* CHf2N4 [No. 164]: vdW-DF-C09 volume 12.2 Å³/atom
* F9Ga2Sc [No. 164]: PET-MAD-S 1.6 (machine-learned potential) volume 14.3 Å³/atom
* SrZn2 [P63/mmc]: DFT-PBEsol volume 21.4 Å³/atom [experimental value: SrZn2 (Imma): volume = 24.28 Å³/atom (diffraction)]
* Br4Cl2LuY [No. 5]: r²SCAN+D3(BJ) volume 32.8 Å³/atom
* potarite (HgPd): DFT-r2SCAN volume 17.7 Å³/atom [experimental value: volume = 16.91 Å³/atom (diffraction)]
* MnTiV2 [No. 71]: vdW-DF volume 13.9 Å³/atom
* CNb2 [No. 58]: MACE-MPA-0 (machine-learned potential) volume 14.0 Å³/atom
* Pt3Ni [R-3m]: DFT-PBEsol volume 14.1 Å³/atom
* AsGa4NPSb [No. 5]: PET-MAD-S 1.6 (machine-learned potential) volume 19.8 Å³/atom
* AlHf5Pb2 [No. 140]: PET-MAD-S 1.6 (machine-learned potential) volume 21.5 Å³/atom
* Hf3MoN4 [C2/m]: SOGGA volume 10.9 Å³/atom
* Pb2Pd [No. 140]: DFT-r2SCAN volume 23.6 Å³/atom [experimental value: volume = 22.95 Å³/atom (diffraction)]